Calculations on Ta5Hf3C8 in #166 (cell parameters taken from Ta5Nb3C8) with PBEsol yield a density of states within about 0.4 eV of the Fermi level of 0.263 states/eV per atom. With PBE, we obtain for NbMoAl10 in #148 (-3% uniaxial deformation along [0001]) a density of states within about 0.4 eV of the Fermi level of 0.204 states/eV per atom. Calculations on Ta2NbCN2 in Imm2 (+2% biaxial strain in the (001) plane) with vdW-DF-C09 yield a density of states within about 0.4 eV of the Fermi level of 0.248 states/eV per atom. With WC, we obtain for InLiO in Pmmm (at 9 GPa) a density of states within about 0.4 eV of the Fermi level of 0.140 states/eV per atom. Calculations on ordered PtS1.25Se0.75 in #6 with PBE+D3(BJ) yield a density of states within about 0.4 eV of the Fermi level of 0.173 states/eV per atom. With r2SCAN+rVV10, we obtain for As4SeS in P3m1 a density of states within about 0.4 eV of the Fermi level of 0.371 states/eV per atom. Calculations on InAgO in #67 with r2SCAN yield a density of states within about 0.4 eV of the Fermi level of 0.132 states/eV per atom. With LDA, we obtain for Pb3P2As4Cl4 in #156 (2 GPa) (remark: doubtful) a density of states within about 0.4 eV of the Fermi level of 0.189 states/eV per atom. With r2SCAN, we obtain for TaCo6Ge6 in P6/mmm (+2% uniaxial strain along [1-100]) a density of states within about 0.4 eV of the Fermi level of 0.587 states/eV per atom, an energy relative to the unstrained cell of 4.440 meV/atom and a uniaxial stress, positive in tension of 5.567 GPa. Calculations on Ag5Au3Sb4 in #25 (cell parameters taken from Ag5In3Sb4) with PBEsol yield a density of states within about 0.4 eV of the Fermi level of 0.401 states/eV per atom. With vdW-DF2, we obtain for TiTa3O8 in #10 a density of states within about 0.4 eV of the Fermi level of 0.446 states/eV per atom, a spin polarisation near the Fermi level of 16.76 % and a largest spin moment on one atom of 0.427 μB. With rev-vdW-DF2, we obtain for ordered PtGe0.5Si0.5 in #8 a density of states within about 0.4 eV of the Fermi level of 0.249 states/eV per atom. Calculations on In2Al4NSb5 in #156 (3 GPa) with PBEsol yield a density of states within about 0.4 eV of the Fermi level of 0.160 states/eV per atom. With PBEsol, we obtain for Ag12Sn3Sb in Pmm2 a density of states within about 0.4 eV of the Fermi level of 0.251 states/eV per atom. With r2SCAN, we obtain for RuCuAl12 in #38 (5 GPa) a density of states within about 0.4 eV of the Fermi level of 0.371 states/eV per atom. With PBEsol, we obtain for PdCrO2 in #12 ((001) biaxial strain, ε = -1%) a density of states within about 0.4 eV of the Fermi level of 0.329 states/eV per atom, a largest spin moment on one atom of 2.499 μB, an energy relative to the unstrained cell of 2.047 meV/atom and a mean in-plane stress, positive in tension of -2.697 GPa. Measurements on unstrained PdCrO2 (delafossite, R-3m) find an ordered moment of 2.2 μB (single crystal, for Cr, 2 K, single-crystal neutron diffraction).